When Ni4HgCa (F-43m, #216) is calculated with HSEsol (remark: doubtful: the cells may be in different spin or electronic states, so their differences needn't come from the stated change), the D(E) averaged from about 0.2 eV below to about 0.2 eV above E_F is 0.441 states/eV per atom.

We ran PBEsol on WSnBaO6 (P312, #149) and found that its elastic Debye temperature θ_D is 312.7 K.

When Co7Mn (Fm-3m, #225) is calculated with MEAM (force field), the bulk modulus B_0 is 193 GPa.

We ran rMGGAC on Mo3ZrS5Te3 (P3m1, #156) and found that its magnetic moment is 0.07 μ_B/atom.

We ran HSE06+D3(BJ) on ordered GeS0.5Te1.5 (Cm, #8) (lattice parameters set to Si2STe3 values) (remark: doubtful: the gap is so narrow that the bands may be crossed or inverted) and found that its theoretical VBM–CBM gap is 0.14 eV.

When ZnAu3 (I4/mmm, #139) is calculated with HSE06 (remark: doubtful: the cell is unstable against strain in DFT), the C11 is 134.8 GPa, the C12 is 143.2 GPa, the C13 is 129.2 GPa, the C33 is 153.5 GPa and the C44 is 31.49 GPa.

We ran LDA on Bi2Sb2S3 (R-3m, #166) and found that its min. optical phonon freq. at Γ (imag. as negative) is 38.75 cm⁻¹.

When Pt3Mo (R-3m, #166) is calculated with r2SCAN (remark: without LO-TO splitting), the top zone-centre optical mode is 237 cm⁻¹.

We ran rMS-RPBEl on hcp Co (P63/mmc) (+1.5% shear strain between [1-100] and [0001]) and found that its D(E) averaged from about 0.2 eV below to about 0.2 eV above E_F is 0.837 states/eV per atom, its Fermi velocity averaged over the Fermi surface is 3.520 10⁵ m/s, its spin polarization near E_F is -66.20 %, its maximum local spin moment is 1.720 Bohr magnetons, its E_strain is 0.707 meV per atom and its tangential stress is 1.462 GPa. In the lab, unstrained Co (P63/mmc) shows an ordered moment of 1.71 μB (powder, for Co).

We ran EV93 on ZnRb2O2 (I4/mmm, #139) and found that its average electronic part of the relative permittivity is 2.751 and its mean long-wavelength refractive index is 1.659.

When Al6Fe3Mn (Amm2, #38) is calculated with r2SCAN (remark: doubtful), the D(E) averaged from about 0.4 eV below to about 0.4 eV above E_F is 0.430 states/eV per atom, the spin polarization near E_F is -21.35 % and the maximum local spin moment is 3.170 Bohr magnetons.

When SnPd2Ba (R-3m, #166) is calculated with r²SCAN+D3(BJ)-ATM, the formation energy per atom is -0.73 eV/atom.